{"formula": "rhombohedral Al2InN5Sc2", "sg": "R-3m, rhombohedral", "case": "-2.4% biaxial strain in the (0001) plane", "xc": "PBEsol", "volume [Å³/atom]": 9.9}
{"formula": "tetragonal MoNb2W3", "sg": "P4/mmm, tetragonal", "xc": "HISS", "volume [Å³/atom]": 16.2}
{"formula": "trigonal Mg3S8Zn5", "sg": "P3m1, trigonal", "xc": "PBEsol", "volume [Å³/atom]": 20.4}
{"formula": "tetragonal Cd2SSe", "sg": "I4_1/amd, tetragonal", "case": "+1.5% biaxial strain in the (001) plane", "xc": "PBEsol", "volume [Å³/atom]": 21.4}
{"formula": "tetragonal F3KRb2", "sg": "I4/mmm, tetragonal", "xc": "MS1", "volume [Å³/atom]": 30.1}
{"formula": "Zr2Cu2Si2AsP", "sg": "P4mm", "xc": "r2SCAN", "volume [Å³/atom]": 15.7}
{"formula": "Zr2ZnIn", "sg": "P4/mmm", "xc": "r2SCAN", "volume [Å³/atom]": 20.1}
{"formula": "trigonal CaMg2Sb2", "sg": "P-3m1, trigonal", "xc": "PBEsol", "volume [Å³/atom]": 27.9, "experiment": "volume 28.51 Å³/atom (diffraction)"}